DFT results

When orthorhombic SnAuCuPd (Pmm2) is calculated with DFT-PBE, the volume is 17.0 Å³ per atom.
When hexagonal MgLa₄OS₆ (P6₃mc) is calculated with DFT-r2SCAN, the volume is 22.4 Å³ per atom.
When β-tin Si (I41/amd) is calculated with PET-OMat-S (machine-learned potential), the volume is 15.3 Å³ per atom. In the lab, Si (Fd-3m) shows a volume of 20.02 Å³/atom (298 K, diffraction).
We ran DFT-PBEsol on InGa2NAs2 (P3m1) and found that its volume is 20.4 Å³ per atom.
When Ru (Im-3m) is calculated with SevenNet-0 (machine-learned potential), the volume is 13.8 Å³ per atom. Experiment gives Ru (P63/mmc) a volume of 13.57 Å³/atom (diffraction).
When cubic rubidium bromide (RbBr) (F4̄3m) is calculated with DFT-PBEsol, the volume is 55.9 Å³ per atom. Experiment gives RbBr (Fm-3m) a volume of 40.65 Å³/atom (diffraction).
When trigonal NbRuN₂ (P3m1) (at 10 GPa) is calculated with MACE-MPA-0 (machine-learned potential), the volume is 11.2 Å³ per atom.
When tetragonal NbTaTiC₃ (I4mm) (-1% uniaxial strain parallel to [110]) is calculated with DFT-PBE, the volume is 10.9 Å³ per atom.
We ran MACE-MPA-0+D3(BJ) (machine-learned potential) on wurtzite aluminum arsenide (+1.5% isotropic strain within the (0001) plane) and found that its volume is 23.4 Å³ per atom. Experiment gives unstrained AlAs (F-43m) a volume of 22.67 Å³/atom (diffraction).
We ran SevenNet-0 (machine-learned potential) on rhombohedral NbSi₆C₇ (R3m) and found that its volume is 11.0 Å³ per atom.
When B1 scandium nitride is calculated with PW91, the volume is 11.5 Å³ per atom. Experiment gives it a volume of 11.39 Å³/atom (diffraction).
When rhombohedral SnGeTe₂ (R3̄m) is calculated with DFT-PBE, the volume is 29.7 Å³ per atom.
When B2 FeCo (Pm3̄m) (-3% isotropic strain within the (001) plane) is calculated with DFT-PBEsol, the volume is 10.7 Å³ per atom. In experiments on unstrained FeCo (Pm-3m), the volume is 11.66 Å³/atom (diffraction).
We ran SevenNet-0 (machine-learned potential) on hexagonal NbLiS₂ (P6̄m2) (-0.5% isotropic strain within the (0001) plane) and found that its volume is 15.9 Å³ per atom. In experiments on unstrained NbLiS2 (P63/mmc), the volume is 15.49 Å³/atom (diffraction).
We ran PET-OMat-S (machine-learned potential) on tetragonal Ru₂NbTa (P4mm) and found that its volume is 16.2 Å³ per atom.
We ran DFT-PBEsol on ZrCd2 (I4/mmm) and found that its volume is 20.4 Å³ per atom.
When γ-dicalcium silicate (Pnma) is calculated with DFT-PBEsol, the volume is 13.6 Å³ per atom. When it is measured, the volume is 13.72 Å³/atom (diffraction).
When rhombohedral CeLi₈O₆ (R3̄) is calculated with DFT-PBEsol, the volume is 9.6 Å³ per atom.
We ran PET-OMat-S (machine-learned potential) on trigonal Al₂NP (P3m1) and found that its volume is 15.3 Å³ per atom.
We ran DFT-PBE on Zn4S3Se (P3m1) and found that its volume is 21.0 Å³ per atom.
We ran MACE-MPA-0 (machine-learned potential) on monoclinic MnPb₂S₃ (C2/m) (+0.8% isotropic strain within the (100) plane) and found that its volume is 23.7 Å³ per atom.
We ran SevenNet-l3i5 (machine-learned potential) on Y2O2Se (P-3m1) (+2% uniaxial strain along [0001]) and found that its volume is 17.8 Å³ per atom.
When monoclinic AlIn₃N₄ (Pm) (+3% isotropic strain within the (001) plane) is calculated with PET-OMAD-S (machine-learned potential), the volume is 14.6 Å³ per atom.
When HfAgGa2 (P4/mmm) (+1.5% biaxial strain in the (001) plane) is calculated with DFT-r2SCAN, the volume is 17.4 Å³ per atom.